Computed values

When Zn$_2$Ti$_3$O$_8$ (space group No. 186) is calculated with r²SCAN, the magnetic moment is 0.0 Bohr magnetons per atom.
When RbTlF4 (space group Pbcm) is calculated with r²SCAN, the magnetic moment is 0.0 Bohr magnetons per atom.
When iron monogermanide (space group No. 123) is calculated with r²SCAN, the magnetic moment is 0.0 Bohr magnetons per atom. As measured, FeGe (cubic B20, P213) has a saturation moment per atom of 0.5 μB.
We ran r²SCAN on Ti4Mn3Fe3Ni2 (space group P-6m2) and found that its magnetic moment is 1.0 Bohr magnetons per atom.
When Ba$_5$Sc$_2$NbO$_9$Br$_2$ (space group No. 99) is calculated with r²SCAN (remark: the magnetic order is undecided), the magnetic moment is 0.0 Bohr magnetons per atom.
We ran r²SCAN on Hf6N5 (space group C2/m) and found that its magnetic moment is 0.0 Bohr magnetons per atom.
When Ag$_2$HgGeTe$_4$ (space group No. 111) is calculated with r2SCAN+rVV10, the magnetic moment is 0.0 Bohr magnetons per atom.
We ran HSE on LiAgGaAlS$_4$ (space group No. 82) and found that its magnetic moment is 0.0 Bohr magnetons per atom.
We ran r²SCAN on Ti$_5$Ta$_3$Al$_2$B$_8$C$_2$ (space group No. 194) and found that its magnetic moment is 0.0 Bohr magnetons per atom.
When Cu$_2$CdSiS$_4$ (space group No. 62) is calculated with r2SCAN+rVV10, the magnetic moment is 0.0 Bohr magnetons per atom.
When TaCo$_8$ (space group No. 162) is calculated with r²SCAN, the magnetic moment is 1.5 Bohr magnetons per atom.
When magnesium fluosilicate (space group No. 148) is calculated with r²SCAN, the magnetic moment is 0.0 Bohr magnetons per atom.